Computed values

r²SCAN+U ΔSCF, scaled to measurement predicts that Lu6Ge4O17 (space group P2/c) has an estimated E_abs (Ce³⁺, lowest 4f→5d) of 3.24 eV.
PBEsol ΔSCF, scaled to measurement predicts that orthorhombic BaSiO3 has an estimated E_abs (Ce³⁺, lowest 4f→5d) of 3.71 eV.
PBEsol ΔSCF, scaled to measurement gives Ca2ZrO4 (space group Pbam) an estimated E_abs (Ce³⁺, lowest 4f→5d) of 2.81 eV.
r²SCAN+U ΔSCF, scaled to measurement predicts that Ba5Ga4Se10 (space group Fmm2) has an estimated E_abs (Ce³⁺, lowest 4f→5d) of 2.60 eV.
r²SCAN+U ΔSCF, scaled to measurement gives langasite-type La3Zn3Ge2SbO14 an estimated E_abs (Ce³⁺, lowest 4f→5d) of 3.35 eV.
r²SCAN+U ΔSCF, scaled to measurement predicts that Gd2SiO5 (space group P21/c) has an estimated E_abs (Ce³⁺, lowest 4f→5d) of 3.24 eV.
r²SCAN+U ΔSCF, scaled to measurement gives CaAl2Se2S2 (space group Cccm) an estimated E_abs (Ce³⁺, lowest 4f→5d) of 3.06 eV.
PBEsol ΔSCF, scaled to measurement gives Sr3Al2O6 (space group R-3) an estimated E_abs (Ce³⁺, lowest 4f→5d) of 3.10 eV.